r²SCAN run on tin diselenide, nanosheet finished: computed E_gap = 1.14 eV
PBE0@PBE run on ordered In1.5Al0.5O3 [R3], +2.4% biaxial (10-10) strain at constant perpendicular cell length finished: computed E_gap = 3.42 eV
GGA-PBEsol run on Na2ClI [R-3m] finished: computed E_gap = 3.01 eV
GW (G0W0 from PBE) run on Mg1 Se1 Sn1 Te1 [P3m1] finished: computed E_gap = 0.54 eV
RPBE run on double perovskite cesium silver indium bromide [Fm-3m] finished: computed E_gap = 0.16 eV [expt.: optical gap = 2.36 eV (powder, diffuse reflectance)]
PBE+D2 run on indium monosulfide, nanosheet finished: computed E_gap = 1.70 eV
SCAN run on lithium niobium osmium sulfide (Li2NbOsS6) [R3] finished: computed E_gap = 0.00 eV
GGA-PBE run on ordered Hf0.75Ti0.25O2 [Pmm2] finished: computed E_gap = 2.61 eV
rev-vdW-DF2 run on As1 B2 N1 [C2/m] (remark: doubtful: the cells may differ in a second way, such as a distortion that only some of them made, so their differences needn't come from the stated change) finished: computed E_gap = 0.00 eV
HSE06@PBE run on BaSrZr2O6 [I-42m] finished: computed E_gap = 5.33 eV
HSE run on ordered Hf0.5Zr0.25Ti0.25O2 [P-42m], -1.5% biaxial (001) strain at constant perpendicular cell length finished: computed E_gap = 5.22 eV
optB88-vdW run on PbGeS2 [Pmc21], -1% uniaxial strain along [100] finished: computed E_gap = 1.09 eV
PBEsol0 run on Sc3InN4 [Pmmm] finished: computed E_gap = 2.48 eV
DFT-LDA run on tantalum titanium silicide (TaTi3Si4) [Pmmm], uniaxial strain ∥ [100]: -1.6% finished: computed E_gap = 0.00 eV
GGA-PBE run on ordered AlP0.25As0.5Sb0.25 [Cm], in the unit cell of Ga4PAs2Sb finished: computed E_gap = 0.96 eV
GW (G0W0 from PBE) run on yttrium orthoaluminate [Cc] finished: computed E_gap = 5.55 eV
vdW-DF-C09 run on Pb2ZrHfO6 [P4mm], on the lattice of Pb2ZrTiO6 finished: computed E_gap = 2.26 eV
DFT-LDA run on ordered SnTi0.5Zr0.5O3 [P4/mmm] finished: computed E_gap = 1.55 eV
RPBE run on intermetallic AlRu [Pm-3m], in the unit cell of ZrRu finished: computed E_gap = 0.00 eV
revPBE run on gallium phosphide [F-43m], in the unit cell of GaAs finished: computed E_gap = 0.98 eV [expt.: unstrained GaP (zincblende, F-43m): band gap = 2.25 eV (300 K)]
r2SCAN+rVV10 run on ordered Rb0.5K0.5AlBr4 [Cmmm] finished: computed E_gap = 2.88 eV
HSE06@PBE run on Ge2 N4 Si1 [P21/m], uniaxial strain ∥ [100]: +2% finished: computed E_gap = 4.16 eV
r²SCAN run on ordered Pt2Ge0.5Si0.5 [Pmmn] finished: computed E_gap = 0.00 eV
GW (G0W0 from PBE) run on yttrium indium aluminum nitride (YInAlN3) [P3m1], ε_biax = -2% in the (0001) plane finished: computed E_gap = 2.19 eV